## Rb$_4$IrO$_4$ (space group C2/m), neutral Rb-site vacancy (VRb) (6-fold site), 36-atom cell, μ$_i$ = μ$_i$(pure element)
SevenNet-l3i5 (machine-learned potential) results
defect formation energy: 1.88 eV

## Ca$_5$Pd$_2$ (space group P$\bar{1}$), Ti substitutional on Ca (TiCa) (4-fold site), on 1 of 20 sublattice sites
GGA-PBEsol results
substitution energy E$_{sub}$: 1.27 eV

## Hf$_6$Ni$_2$CO (space group C2/m)
HSEsol results
computed band gap: 0.00 eV

## Cu$_2$ZnSiS$_2$Te$_2$ (space group Fmm2), Cl substitutional on S (ClS), on 1 of 8 sublattice sites
GGA-PBEsol results
remark: doubtful
substitution energy E$_{sub}$: 0.80 eV

## Au2Ag5Al (space group Pbam), neutral Ag-on-Al antisite, 32-atom cell
r²SCAN results
mean radial displacement of the defect's first coordination shell (positive outward): 0.030 angstrom
max. displacement of host atoms: 0.146 angstrom

## smirnite (Bi$_2$TeO$_5$), Hf substitutional on Bi (HfBi) (3-fold site), on 1 of 8 sublattice sites
HSE06+D3(BJ) results
computed largest gap near E$_F$: 2.822 eV
computed HOMO-LUMO gap: 0.000 eV
observed: undoped Bi2TeO5 (Aem2): band gap 3.21 eV

## tetragonal Pt$_3$Al (space group P4/mbm)
rev-vdW-DF2 results
electronic density of states near the Fermi level (within about 0.4 eV): 0.529 states/eV per atom

## AlP$_3$, slab cut parallel to the (10$\bar{1}$1) plane, thickness ≈ 10 Å, In substituted for the outermost Al
LDA results
remark: doubtful: the gap is so narrow that the bands may be crossed or inverted
computed minimum direct energy gap: 1.069 eV